Computed values

Compound & Space group & System & Functional & Remark & Result & measured \\
\hline
CrO4Sc & I41/amd & started as Fddd & MS-B86bl & - & magnetic moment 0.17 μB/atom & - \\
Al3Co2Fe7 & Immm & Immm order with 67% unlike pairs & r²SCAN & doubtful: it includes the strain energy of another functional's geometry & enthalpy of formation -0.14 eV per atom & - \\
C8H5ClN4 & P-1 & at 4.5 GPa & HISS & - & calculated lowest direct bandgap 3.684 eV; mh* (harmonic average over directions) 1.052 m0 & - \\
Cu8Ga & I4/mmm & - & GGA-PBEsol & - & enthalpy of formation -0.05 eV per atom & - \\
AtO4Y3 & P4/mmm & - & GGA-PBEsol & - & average electron effective mass 0.84 m0 & - \\
Ca2Cl6Pb & P-31c & - & DFT-LDA & doubtful: it includes the strain energy of another functional's geometry & enthalpy of formation -2.14 eV per atom & - \\
FeGa4Sc2Sn2 & I4/mmm & +1.5% biaxial strain in the (001) plane, other dimensions held & GGA-PBEsol & - & strain-induced change in total energy 4.919 meV atom⁻¹; average in-plane stress (tensile positive) 2.867 GPa & - \\
Cl6NbV & Fm-3m & - & SCAN & - & magnetic moment 0.25 μB/atom & - \\
ZrPtSi & Pnma & - & r2SCAN+SOC & - & V/N 16.3 Å3/atom & volume 16.17 Å³/atom (295 K, diffraction) \\
Co2NbRu4W & Pmm2 & - & TM & - & DOS near EF (about ±0.2 eV) 0.917 states/eV per atom & - \\
Mg2O4Pb & C2/m & - & HSE & doubtful: it includes the strain energy of another functional's geometry & enthalpy of formation -1.89 eV per atom & - \\
FeV2 & I4/mmm & - & r²SCAN & doubtful & DOS near EF (about ±0.2 eV) 0.586 states/eV per atom; average band velocity magnitude at EF 4.076 10⁵ m/s; spin polarization near the Fermi level 13.70 %; Hill shear modulus 102.8 GPa; aggregate Young's modulus Y (VRH) 256.6 GPa; elastic constant C11 330.1 GPa & - \\
CGaMnV & P63mc & - & GGA-PBEsol & - & enthalpy of formation -0.38 eV per atom & - \\
Al5Ir6Li & Cmmm & +1% uniaxial strain along [001] & r²SCAN & - & cell parameter a 4.193 angstrom; unit-cell parameter b 12.57 angstrom; lattice parameter c 6.027 angstrom; ρ 13.54 g/cm³; mean distance to the closest neighbouring atom 2.563 angstrom; shortest center-to-vertex distance in the Li coordination polyhedron 2.587 angstrom & - \\
Co3Ni5 & P4/mmm & - & GGA-PBEsol & - & V/N 10.4 Å3/atom & - \\
ordered Hg0.6Zn0.4Te & Cm & - & Stillinger-Weber (force field) & - & bulk modulus K 46 GPa & - \\